{"compound": "AgGaSiO5", "space_group": "P2, no. 3", "method": "r2SCAN meta-GGA", "heat of formation [eV per atom]": -1.8}
{"compound": "orthorhombic lanthanum vanadite", "method": "r2SCAN meta-GGA", "computed bandgap energy [eV]": 0.7, "measured": "band gap 1.1 eV (optical spectroscopy)"}
{"compound": "PdHf2O5", "space_group": "P4/mbm, no. 127", "method": "r2SCAN meta-GGA", "heat of formation [eV per atom]": -2.7}
{"compound": "NbMn2", "space_group": "I4/mmm, no. 139", "method": "r2SCAN+rVV10", "heat of formation [eV per atom]": 0.0, "measured": "NbMn2 (P63/mmc): formation enthalpy -45.2 kJ/mol, or -0.156 eV per atom (at 298 K, by drop calorimetry)"}
{"compound": "FeVO3", "space_group": "Pna21, no. 33", "method": "r2SCAN+U", "cell volume per atom [Å³ per atom]": 11}
{"compound": "Hf2PNSe", "space_group": "P-3m1, no. 164", "method": "r2SCAN+rVV10", "cell volume per atom [Å³ per atom]": 18}
{"compound": "LiCuO2", "space_group": "C2/m, no. 12", "method": "r2SCAN+U", "bulk modulus B0 [GPa]": 92}
{"compound": "CrGeMoO6", "space_group": "P-421m", "method": "r2SCAN+U", "heat of formation [eV per atom]": -2.1}
{"compound": "Sr6Ge", "space_group": "Pm, no. 6", "method": "r2SCAN meta-GGA", "ρ [g cm⁻³]": 3.03, "atomisation energy per atom [eV per atom]": 2.34, "density of states at the Fermi level [per eV per atom]": 0.91}
{"compound": "Fe2Ge", "space_group": "Pbcm, no. 57", "system": "(001) surface", "method": "r2SCAN meta-GGA", "remark": "perhaps lowered by a distortion", "γ_surf [J/m2]": 1.2}
{"compound": "La2FeRhTe6", "space_group": "P-1, no. 2", "method": "r2SCAN+rVV10", "ρ [g cm⁻³]": 7.02, "energy above the convex hull of competing phases [meV per atom]": 94, "atomisation energy per atom [eV per atom]": 4.46, "density of states at the Fermi level [per eV per atom]": 0.23}
{"compound": "copper(II) thiocyanate", "space_group": "P-1, no. 2", "system": "(110) surface", "method": "r2SCAN+rVV10", "γ_surf [J/m2]": 0.2}